Simulation summary

1. CoCuAg2O4 (P2/m), spin polarisation off: DFT (r2SCAN) volumetric mass density 7.35 g/cm^3, atomization energy per atom 3.93 eV atom⁻¹, total DOS at the Fermi energy 0.598 per eV per atom
2. CaWO4 (I41/a): r²SCAN+rVV10 V/N 12.8 Å3/atom; vs experimental value: volume 13.02 Å³/atom (298 K, diffraction)
3. SrCuGe (P-6m2): DFT (r2SCAN) V/N 23.3 Å3/atom
4. Al3PtLu3Ge2 (P-62m): r²SCAN+rVV10 bulk modulus 109 GPa
5. GdTiTaO6 (gadolinium titanium tantalate) (P312): DFT (r2SCAN) enthalpy of formation -3.42 eV atom⁻¹
6. GaPtSm (Pnma): r²SCAN with the coupling to phonons electronic specific heat coefficient γ calculated with r2SCAN 6.15 mJ/(mol K²)
7. AlNb3C2 (P63/mmc): anisotropic Eliashberg theory in r²SCAN anisotropic Eliashberg Tc with the r2SCAN functional (incl. SOC correction, if any) 0.6 K
8. Ti4N5 (I4/m), (130) facet: DFT (r2SCAN) work function Φ 3.72 eV
9. ScCuBaS3 (Cmcm): Boltzmann equation in the hybrid HSE06 off-diagonal share of the lattice thermal conductivity at 300 K in an HSE06 BTE calculation 6.11 %, max-to-min anisotropy ratio of the phonon thermal conductivity at 300 K from HSE06 BTE calculations 1.88, lowest principal lattice thermal conductivity (LTC) at 300 K from an HSE06 phonon BTE calculation 2.17 W/(m·K), mode-averaged relative phonon linewidth ⟨Γ/ω⟩ (HSE06 + BTE, 300 K) 2.34 %, orientationally averaged κph at T = 300 K from the BTE with HSE06 force constants 2.89 W/(m·K), HSE06 mean lattice thermal conductivity κ_lat at 300 K including boundary scattering in 50 nm grains 1.9 W/(m·K)
10. NbScGe (P4/nmm), gap: HSE06, wavelength: 365, period: 100, width: 30, height: 150: Meep, on PBEsol polarization extinction ratio (PER) of the wire grid at 365 nm 28.5 dB, transmission of the wire grid at 365 nm 67 %
11. Hg2La5 (C2/c): DFT (r2SCAN) ħω_p (r²SCAN) 1.94 eV, r2SCAN square-wire resistivity ρ (w = 8 nm, T = 300 K) 346.4 μΩ-cm, electrical resistivity due to phonon scattering at 77 K, calculated with Ziman's formula and the r2SCAN functional 73.87 μΩ-cm, electron transport lifetime τtr at 300 K (Drude model, r2SCAN) 4.1 fs, r2SCAN relative temperature coefficient of the electron-phonon resistivity, d(ln ρ)/dT, at 300 K 0.338 % per K, ratio of the largest to the smallest principal resistivity 1.08
12. Pt2Mo (Immm), (001) facet: r²SCAN+rVV10 surface energy γ 2.93 J m⁻²
13. cubic CaZrF6 (Fm-3m): DFT (r2SCAN) volumetric mass density 2.62 g/cm^3, E_compound − E_competing phases 38 meV/atom, atomization energy per atom 5.74 eV atom⁻¹
14. Zr5YO12 (P1), (101) facet: DFT (r2SCAN) (remark: may be polar) surface energy γ 1.14 J m⁻²
15. ScSbTe3 (R3m), (01-18) facet: r²SCAN+rVV10 surface energy γ 0.46 J m⁻²
16. RuNi3Si4 (Pm): G0W0 from r²SCAN τe at 2 eV (G₀W₀) 9.4 fs, single-shot GW inelastic MFP of excited electrons at 2 eV 5.4 nm, single-shot GW inelastic MFP of excited electrons at 5 eV 1.8 nm, hot-hole lifetime at 2 eV (G0W0) 9.5 fs, inelastic scattering length of holes at 2 eV in the G0W0 approximation 1.1 nm
17. YLi4As2 (R-3m), (10-17) facet: DFT (PBEsol) surface energy γ 0.79 J m⁻²
18. chalcopyrite copper indium telluride: DFT (r2SCAN) V/N 30.3 Å3/atom; vs experimental value: volume 29.33 Å³/atom (diffraction)
19. Sc4Ti3O12 (P-1): hybrid DFT (HSE06) lattice thermal conductivity κa at 300 K (Boltzmann transport, HSE06 hybrid functional) 3.32 W/(m·K), κL along b at 300 K (BTE, HSE06) 3.07 W/(m·K), c-axis lattice thermal conductivity at 300 K from the Boltzmann transport equation with HSE06 2.84 W/(m·K), cutoff MFP giving half of the total lattice thermal conductivity at 300 K by the BTE with the HSE06 hybrid functional 19.6 nm, orientation-averaged phonon thermal conductivity at 300 K excluding phonon-isotope scattering (BTE with the HSE06 hybrid functional) 3.15 W/(m·K), HSE06-BTE ratio of four-phonon to total scattering for heat-conducting modes at T = 300 K 12.3 %
20. Ag3Cd (I4/mmm): DFT (r2SCAN) bulk resistivity at room temperature 2.9 μΩ-cm
21. Al3GaP4 (P-43m): DFT (r2SCAN) enthalpy of formation -0.69 eV atom⁻¹
22. CsLiCrO4 (F-43m), (110) surface, no spin: DFT (r2SCAN) VBM depth below vacuum 6.66 eV
23. GaMg2AsN4 (Pmn21): Boltzmann equation in the hybrid HSE06 off-diagonal share of the lattice thermal conductivity at 300 K in an HSE06 BTE calculation 0.37 %, max-to-min anisotropy ratio of the phonon thermal conductivity at 300 K from HSE06 BTE calculations 1.46, HSE06 lattice thermal conductivity along the least conductive direction at 300 K 46.8 W/(m·K), mode-averaged relative phonon linewidth ⟨Γ/ω⟩ (HSE06 + BTE, 300 K) 0.52 %, orientationally averaged κph at T = 300 K from the BTE with HSE06 force constants 61.00 W/(m·K)
24. Cr5P4O16 (P-1), temperature: 300: Boltzmann equation in the hybrid HSE06 (remark: without scattering by spins) orientationally averaged κph at T = 300 K from the BTE with HSE06 force constants 4.09 W/(m·K), lowest principal lattice thermal conductivity (LTC) at 300 K from an HSE06 phonon BTE calculation 3.33 W/(m·K), max-to-min anisotropy ratio of the phonon thermal conductivity at 300 K from HSE06 BTE calculations 1.41
25. VNbO5 (Pnma): the Bethe-Salpeter equation for an X-ray absorption spectrum (on r²SCAN's bands) (remark: at one of O's 4 sites) BSE absorption cross-section at the first O K-edge peak 1.68 Mb
26. PbTe2 (I4/mcm): hybrid DFT (HSE06) theoretical electronic band gap 0.00 eV
27. GaMg2 (P-62c): phonons alone in r²SCAN, at 300 K r2SCAN electron mean free path at 300 K, including any spin-orbit correction 7.1 nm, phonon contribution to the electrical resistivity at 300 K at the r2SCAN level, with any spin-orbit coupling (SOC) correction included 31.48 μΩ-cm
28. CuZn2AlSe4 (I-42m): DFT (r2SCAN) V/N 22.2 Å3/atom
29. Fe5Ag4 (I4/mmm): DFT (r2SCAN) volumetric mass density 8.93 g/cm^3, E_compound − E_competing phases 335 meV/atom, atomization energy per atom 3.53 eV atom⁻¹, total DOS at the Fermi energy 0.60 per eV per atom
30. Zr5S7 (P-1): DFT (r2SCAN) enthalpy of formation -1.84 eV atom⁻¹
31. Bi4La5Se (Immm), (105) facet: DFT (PBEsol) surface energy γ 0.53 J m⁻²
32. Ta5Re3 (P4/mmm): DFT (r2SCAN) net magnetic moment μ 0.00 Bohr magnetons per atom